| compound | symmetry | case | method | average volume per atom [A^3/atom] | experiment |
|---|---|---|---|---|---|
| CuZr$_6$Te$_2$ | P$\bar{6}$2m | - | r2SCAN meta-GGA | 21.5 | - |
| SnBa$_5$ | P4/mmm | - | optPBE-vdW | 54.3 | - |
| ZnSc$_2$CSn | P4/mmm | - | BEEF-vdW | 17.5 | - |
| GaSc7N8 | R-3m | - | r2SCAN meta-GGA | 11.2 | - |
| Lu$_2$NO | R$\bar{3}$m | - | r2SCAN meta-GGA | 13.1 | - |
| C | Ia-3 | - | GFN1-xTB (tight binding) | 5.4 | C (Fd-3m): volume 5.67 Å³/atom (323 K, diffraction) |
| Rh$_6$CrY | P4/mmm | - | MACE-MPA-0 (machine-learned potential) | 15.2 | - |
| Hg$_4$GeSTe$_4$ | I4mm | - | SevenNet-0 (machine-learned potential) | 29.5 | - |
| RhAuSe$_2$ | P6$_3$/mmc | - | LAK | 23.3 | - |
| TiHfSr$_3$O$_7$ | I4mm | (110) in-plane biaxial strain of +1.5% | SevenNet-0 (machine-learned potential) | 14.4 | - |
| YbOCl | R-3m | -2% uniaxial strain along [11-20] | HSE06+D3 | 18.1 | - |
| FeB | Pnma | ferromagnetic | DFT (PBEsol) | 7.7 | FeB (Pnma): volume 8.23 Å³/atom (300 K, diffraction) |